Calculated properties

compound; space group; case; measured; functional; remark; result
W5MoN6; #44; -; -; rSCAN; -; density of states within about 0.4 eV of the Fermi level 0.388 states/eV per atom
NbTi2W3N6; P3m1; at 10 GPa; -; PBEsol; -; density of states within about 0.4 eV of the Fermi level 0.386 states/eV per atom
W3Co8Al; #160; -; -; PBEsol; -; "density of states within about 0.4 eV of the Fermi level 1.427 states/eV per atom; spin polarisation near the Fermi level -20.59 %; largest spin moment on one atom 0.827 μB"
ordered Sn1.5Ge0.5C; #8; -; -; PBEsol; -; density of states within about 0.4 eV of the Fermi level 0.179 states/eV per atom
NbW2MoSe8; #25; [001] axis strained uniaxially by -3.6%; -; LDA; doubtful: the average over energy may be far from the value at the Fermi level itself, and can even change the other way; density of states within about 0.4 eV of the Fermi level 0.285 states/eV per atom
LaAu2; #74; -; -; TPSS; -; density of states within about 0.4 eV of the Fermi level 0.714 states/eV per atom
iron; #139; -; Fe (γ, Fm-3m): ordered moment = 0.7 μB (for Fe, neutron diffraction); PBEsol; -; "density of states within about 0.4 eV of the Fermi level 1.336 states/eV per atom; largest spin moment on one atom 1.631 μB"
LiMn2S4; #227; uniaxial [110] strain of -2.25%, laterally clamped; -; PBE; doubtful; "density of states within about 0.4 eV of the Fermi level 0.467 states/eV per atom; spin polarisation near the Fermi level -71.77 %"
VTi2MoSi8; #123; -; -; PBE; -; density of states within about 0.4 eV of the Fermi level 0.424 states/eV per atom
spinel LiTi2O4; -; -; -; r2SCAN; -; density of states within about 0.4 eV of the Fermi level 0.344 states/eV per atom
Re3O4; #166; at 9 GPa; -; PBE; -; density of states within about 0.4 eV of the Fermi level 0.429 states/eV per atom
TiCrAlC; #156; P3m1-ordered, unlike-pair fraction 33%; -; r2SCAN; -; density of states within about 0.4 eV of the Fermi level 0.593 states/eV per atom
tellurium; #221; input structure in space group R-3m; -; r²SCAN+D3(BJ); -; "density of states within about 0.4 eV of the Fermi level 0.551 states/eV per atom; energy relative to the Pm-3m structure 0.00 meV/atom"
IrMn; #123; +2.4% (001) biaxial strain; -; PBEsol; -; "density of states within about 0.4 eV of the Fermi level 1.012 states/eV per atom; largest spin moment on one atom 2.338 μB; energy relative to the unstrained cell 17.48 meV/atom; mean in-plane stress, positive in tension 8.746 GPa"
BaCuF4; #36; [100] axis strained uniaxially by -1%; -; PBEsol; -; "density of states within about 0.4 eV of the Fermi level 0.331 states/eV per atom; energy relative to the unstrained cell 0.104 meV/atom"
Pb2Si4C3Ge3; #156; -; -; PBE; -; density of states within about 0.4 eV of the Fermi level 0.216 states/eV per atom
iron(II) iodide; #164; -; ordered moment = 3.7 μB (for Fe); r2SCAN; -; "density of states within about 0.4 eV of the Fermi level 0.745 states/eV per atom; largest spin moment on one atom 3.417 μB"
WNb3S7Se; P3m1; at 3 GPa; -; PBE+D3(BJ); doubtful; density of states within about 0.4 eV of the Fermi level 0.532 states/eV per atom
CuCo2O2S2; #74; [001] axis strained uniaxially by +0.5%; -; vdW-DF-cx; doubtful; density of states within about 0.4 eV of the Fermi level 0.566 states/eV per atom
Ti5SSe5Te4; P3m1; -; -; PBE; doubtful: the average over energy may be far from the value at the Fermi level itself, and can even change the other way; density of states within about 0.4 eV of the Fermi level 0.425 states/eV per atom
VCo6Ge3Si3; #183; -; -; PBEsol; -; "density of states within about 0.4 eV of the Fermi level 0.758 states/eV per atom; spin polarisation near the Fermi level 2.06 %; largest spin moment on one atom 0.572 μB"
HfNbGe2O8; P-4m2; on the lattice of HfNbTi2O8; -; LDA; -; density of states within about 0.4 eV of the Fermi level 0.167 states/eV per atom
FeCoO2; #156; [0001] axis strained uniaxially by -0.75%; -; vdW-DF-C09; -; "density of states within about 0.4 eV of the Fermi level 1.054 states/eV per atom; spin polarisation near the Fermi level -65.29 %; largest spin moment on one atom 3.616 μB"
disilicon carbide; #156; -; -; r2SCAN; -; density of states within about 0.4 eV of the Fermi level 0.140 states/eV per atom
IrCo; #166; -2.4% (0001) biaxial strain; -; PBEsol; -; "density of states within about 0.4 eV of the Fermi level 1.256 states/eV per atom; largest spin moment on one atom 1.358 μB; energy relative to the unstrained cell 35.36 meV/atom; mean in-plane stress, positive in tension -19.97 GPa"
nonacobalt octasulfide; #225; +0.75% (001) biaxial strain; -; PBEsol; -; density of states within about 0.4 eV of the Fermi level 0.454 states/eV per atom
Hf3CN2; #63; -; -; vdW-DF-cx; -; density of states within about 0.4 eV of the Fermi level 0.241 states/eV per atom
VW2CN2; P3m1; at 2 GPa; -; SCAN; -; density of states within about 0.4 eV of the Fermi level 0.525 states/eV per atom
Li7Sn2; #65; [010] axis strained uniaxially by +1.5%; -; LDA; -; density of states within about 0.4 eV of the Fermi level 0.165 states/eV per atom
ordered Hf0.25Ti0.75Si; #31; -1% (001) biaxial strain; -; PW91; doubtful: the average over energy may be far from the value at the Fermi level itself, and can even change the other way; density of states within about 0.4 eV of the Fermi level 0.386 states/eV per atom
NiO; -; sheet; -; PBE; -; "density of states within about 0.4 eV of the Fermi level 0.860 states/eV per atom; spin polarisation near the Fermi level -45.36 %; largest spin moment on one atom 0.900 μB"
Ba2Au3Sb3O8; #155; -; -; revTPSS; -; density of states within about 0.4 eV of the Fermi level 0.372 states/eV per atom